First-principles data

Q: What does GGA-PBEsol give for orthorhombic TiZrW2N4 (titanium zirconium tungsten nitride) (space group Amm2, no. 38) (remark: doubtful)?
A: The room-temperature resistivity is 32.0 μΩ·cm.

Q: What does vdW-DF-cx give for rhombohedral PbRhF6 (lead rhodium fluoride) (space group R-3, no. 148) (remark: doubtful: it includes the strain energy of another functional's geometry)?
A: The ΔEf is -1.96 eV/atom.

Task: estimate the GGA-PBEsol result for rhombohedral In3Ga5Sb8 (indium gallium antimonide) (space group R3m, no. 160).
Answer: isotropic shear modulus μ (Hill approximation) 24.46 GPa, aggregate Young's modulus Y (VRH) 62.54 GPa, elastic stiffness c11 81.63 GPa, elastic stiffness c12 31.17 GPa, elastic stiffness c13 26.76 GPa and elastic stiffness c33 91.05 GPa

Q: What does PET-OMAD-S (machine-learned potential) give for Ta3AlC2 (space group P63/mmc) (+1.5% uniaxial strain along [0001], other dimensions held)?
A: The lowest q = 0 optical phonon frequency ν_opt (minus sign if imaginary) is 45.03 cm-1.

Q: What does r²SCAN give for monoclinic Na2TlInBr4 (sodium thallium indium bromide) (space group P2/m, no. 10) (uniaxially strained by -1.5% along [100])?
A: The computed electronic band gap is 2.68 eV.

Q: What does r²SCAN give for monoclinic Ge2P3N (space group P21, no. 4)?
A: The DOS near EF (about ±0.4 eV) is 0.133 states/eV per atom.

Q: What does HSE give for Li2SiS3 (space group Cc)?
A: The computed Eg^dir is 4.331 eV.

Task: estimate the rVV10 result for orthorhombic Ga2Se3 (gallium selenide) (space group Pnma, no. 62).
Answer: cell volume per atom 26.7 Å^3/atom
Experiment gives Ga2Se3 (Cc) a volume of 24.56 Å³/atom (diffraction).

Task: estimate the PET-OMAD-S (machine-learned potential) result for orthorhombic InGaPSb (space group P2221, no. 17).
Answer: isotropic shear modulus μ (Hill approximation) 26.52 GPa, aggregate Young's modulus Y (VRH) 68.67 GPa, VRH Poisson's ratio 0.295, empirical-model Hv 4.004 GPa, longitudinal sound velocity vl (polycrystalline) 4.176 km s⁻¹ and vt (polycrystal) 2.252 km s⁻¹

Task: estimate the r²SCAN+rVV10 result for tetragonal RhAg4 intermetallic (space group I4/m, no. 87) (uniaxially strained by -2.4% along [001]).
Answer: DOS near EF (about ±0.2 eV) 0.422 states/eV per atom

Task: estimate the HSE06+BSE result for monoclinic AlGaSb2O8 (space group P2, no. 3) ((001)-plane biaxial strain: +1%, cell clamped out of plane).
Answer: real part of the complex refractive index at 589 nm with excitonic effects 2.058

Q: What does HSE give for Ga2In2AsSb3 (space group R3m)?
A: The ΔEf is -0.21 eV/atom.